Calculated properties

With MS-PBEl, we obtain for Au<sub>2</sub>BaGaGe (I-4m2) a volume of 23 Å³/atom.
Calculations on As<sub>2</sub>BaO<sub>11</sub>V<sub>2</sub> (R-3m) with r2SCAN+D3(BJ) yield a volume of 14 Å³/atom.
Calculations on Ta3Co2In3 (P-62m) with MACE-MPA-0 (machine-learned potential) yield a volume of 17 Å³/atom.
Calculations on Br<sub>2</sub>PtSe (P2<sub>1</sub>/m) with rev-vdW-DF2 yield a volume of 26 Å³/atom.
With HSE06, we obtain for PtGa (Pm-3m) a volume of 15 Å³/atom.
Calculations on SiC (silicon carbide) (P-6m2) with LDA yield a volume of 9 Å³/atom. In the lab, SiC (R3m) shows a volume of 10.35 Å³/atom (diffraction).
With vdW-DF3-opt2, we obtain for Cd<sub>2</sub>Pt<sub>3</sub> (C2/m) a volume of 17 Å³/atom.
With PBEsol, we obtain for GaIO<sub>6</sub>Pb (P312) (+1% biaxial strain parallel to (0001)) a volume of 14 Å³/atom.
With rVV10, we obtain for WF5 (C2/c) (+2.4% biaxial strain in the (001) plane) a volume of 15 Å³/atom.
Calculations on IrPSb (P2<sub>1</sub>/c) (+1.5% biaxial strain parallel to (001)) with PBEsol yield a volume of 19 Å³/atom.
Calculations on PbHfO<sub>3</sub> (lead hafnate) (R3m) (at 15 GPa) with r2SCAN yield a volume of 13 Å³/atom. Experimentally, PbHfO3 (Pbam) at ambient pressure has a volume of 13.97 Å³/atom (diffraction).
With r2SCAN, we obtain for SiSn (R-3m) a volume of 27 Å³/atom.
With PBEsol, we obtain for PtB (P-3m1) a volume of 11 Å³/atom. Measurements on PtB (P63/mmc) find a volume of 9.91 Å³/atom (diffraction).
With PBEsol, we obtain for MgSe (magnesium selenide) (R3m) (+0.8% strain applied along the [1-100] axis) a volume of 26 Å³/atom.
Calculations on NScSn (P-6m2) with r2SCAN yield a volume of 17 Å³/atom.
Calculations on AlGa3P2AsSb (Pmm2) with PBEsol+D3(BJ)-ATM+SOC yield a volume of 22 Å³/atom.